Q: What does r²SCAN+rVV10 give for SrBi2 (C2/m)?
A: The bulk modulus B0 is 33 GPa.

Q: What does r²SCAN+rVV10 give for HoY3O6 (Ia-3)?
A: The V/N is 15 A^3/atom.

Task: estimate the r2SCAN meta-GGA result for Hf2(CN2)N2 (P-3m1).
Answer: electron density-of-states effective mass 1.78 mₑ, hole DOS mass 4.10 mₑ, minimum energy separation to the next conduction band for states near the CBM 1.14 eV, m*e along the lightest axis 0.65 mₑ, electron effective mass in the heaviest direction 3.76 mₑ and abs(Ec↑ − Ec↓) 0.00 eV

Q: What does r2SCAN meta-GGA give for the (110) surface of Al3Si (Pm-3m)?
A: The surface formation energy is 0.8 J m⁻².

Q: What does r2SCAN meta-GGA give for BiSbO4 (P21/c)?
A: The magnetic moment is 0.0 Bohr magnetons per atom.

Q: What does r2SCAN meta-GGA give for MnPd5Si (P4/mmm)?
A: The bulk modulus B0 is 167 GPa.

Q: What does r²SCAN+rVV10 give for Ti6Pd7Al16 (Fm-3m)?
A: The V/N is 15 A^3/atom.

Task: estimate the G0W0 from r²SCAN result for CaGe2O5 (P-1) (start: r²SCAN).
Answer: min. Eg^dir (G0W0, r2SCAN start) 5.51 eV and minimum direct gap minus fundamental gap from G0W0 on top of r2SCAN 0.03 eV

Q: What does r2SCAN meta-GGA give for ErNiSi3 (Cmmm)?
A: The V/N is 16 A^3/atom.
As measured, it has a volume of 16.12 Å³/atom (295 K, diffraction).

Task: estimate the r2SCAN meta-GGA result for the (100) face of Ca3AlSb3 (Pnma).
Answer: VBM depth below vacuum 3.7 eV

Task: estimate the r2SCAN meta-GGA result for GaAlP2 (P-4m2).
Answer: donor level depth EC − ED (hydrogenic model) 72.7 meV, effective Bohr radius of a hydrogenic donor 9.4 Å and static relative permittivity εr screening a point charge 10.5

Task: estimate the r2SCAN meta-GGA result for FeCo4Ga5 (P4/mmm).
Answer: formation energy per atom -0.1 eV/atom

Q: What does r²SCAN+rVV10 give for La2RuIn8 (P4/mmm)?
A: The formation energy per atom is -0.5 eV/atom.

Q: What does r2SCAN meta-GGA give for the (113) face of Ni5Si (P4/mmm)?
A: The WF is 5.0 eV.

Task: estimate the r2SCAN meta-GGA result for Cd4ZnS5 (Cmc21).
Answer: formation energy per atom -0.8 eV/atom

Q: What does r²SCAN+rVV10 give for Tl2PbZrSe4 (C2/c)?
A: The magnetic moment is 0.0 Bohr magnetons per atom.

Q: What does r2SCAN meta-GGA give for WSiO5 (P4/n)?
A: The bulk modulus B0 is 50 GPa.

Q: What does RPBE give for Ca3Ag5 (P-62m) (compare: mixture)?
A: The RPBE equilibrium volume is 25.92 A^3/atom and the RPBE formation energy is -0.295 eV/atom.

Task: estimate the r2SCAN meta-GGA result for the (112) face of Ag2Zn2Al (C2/c).
Answer: WF 4.3 eV

Q: What does band alignment (HSE06, as a correction to r²SCAN+rVV10) give for the (110) face of MgGa2SiN4 (I-42m) (remark: from the mean of two faces 0.9 eV apart)?
A: The HSE06 barrier height min(Φe, Φh) from TiO2 (rutile) is -1.70 eV, the HSE06 hole injection barrier from rutile TiO2 is -1.70 eV and the CBO with respect to rutile TiO2 (HSE06, lowest-energy surface) is 2.72 eV.

Task: estimate the HSE06 hybrid DFT result for Ca3PdSb2 (Pnma).
Answer: theoretical electronic band gap 0.6 eV

Task: estimate the r²SCAN+rVV10 result for YInSe2 (R-3m).
Answer: crystal density 5.34 g cm⁻³, formation energy ΔEcp relative to the most competing phases 32 meV/atom and cohesive energy (E_coh) 4.59 eV/atom

Task: estimate the r2SCAN meta-GGA result for the (101) face of Cu16B15AsSe32 (I-4).
Answer: surface formation energy 0.3 J m⁻²

Q: What does r2SCAN meta-GGA give for Pd6Au2Al (P42/mnm)?
A: The magnetic moment is 0.0 Bohr magnetons per atom.